formula  symmetry  functional  remark  net magnetic moment μ [μB per atom]  experiment
manganese iron chloride MnFeCl6  P31  r2SCAN+U+rVV10  -  0.12  -
Sr2CoGe2O7  P-421m  r2SCAN+U  the magnetic order is undecided  0.00  saturation moment per atom 0.275 μB (in a saturating field, along c, 1.4 K, pulsed-field magnetization)
cesium copper titanium selenide Cs2Cu2TiSe4  P42/mcm  r2SCAN+rVV10  -  0.00  -
Ba3Y2WO9  P-3m1  r2SCAN  -  0.00  -
ScGaN2  P3m1  PBE  -  0.00  -
rubidium silver vanadium sulfide RbAg2VS4  P2  r2SCAN+rVV10  -  0.00  -
monoclinic Rb2KScF6  -  r2SCAN  -  0.00  -
cesium calcium antimonide CsCaSb  P63/mmc  r2SCAN+rVV10  -  0.00  -
iron oxyfluoride  Cmcm  r2SCAN+U  -  0.00  -
CoScO3  Pnma  r2SCAN+U  -  0.00  -
ErSbO4  P21/c  r2SCAN  4f moments left out  0.00  -
RaSr2Bi2  Pnma  r2SCAN+rVV10  -  0.00  -
Pr2GeCl2  P-3m1  PBE  4f moments left out  0.00  -
iron nickel arsenide FeNiAs2  Pmma  r2SCAN  -  0.00  -
lanthanum gold zinc germanide LaAu2ZnGe  I4mm  r2SCAN  -  0.00  -
EuPdAl2  Cmcm  r2SCAN  -  1.79  -
intermetallic TaW6Os2Ga  R3m  r2SCAN  -  0.00  -
sodium lutetium selenide NaLuSe2  R-3m  r2SCAN  -  0.00  -
LiSc2BCl2  P-3m1  r2SCAN  -  0.00  -
potassium aluminum molybdate  P-3m1  r2SCAN+rVV10  -  0.00  -
calcium cobalt iron oxide Ca2CoFeO6  P-1  HSE06  -  0.70  -
barium niobium oxide BaNb3O6  P4/mmm  r2SCAN  -  0.00  -
sodium copper zirconium telluride NaCuZrTe3  Pnma  r2SCAN+rVV10  -  0.00  -
intermetallic Th2HfPt3Sn3  Imm2  r2SCAN  -  0.00  -
La2(CN2)NCl  Cmmm  r2SCAN+rVV10  -  0.00  -
indium selenoiodide  P63mc  r2SCAN+rVV10  -  0.00  -
manganese cobalt arsenide MnCo2As  Cmcm  r2SCAN  -  0.00  -
CuMnO(PO4)  C2/c  r2SCANh  -  0.38  -
CsInP2  C2221  r2SCAN+rVV10  -  0.00  -
half-Heusler LiMgP  F-43m  r2SCANh  -  0.00  -
iron phosphate  P63  r2SCAN+U  -  0.00  -
TaI3Br  C2  r2SCAN+rVV10  -  0.00  -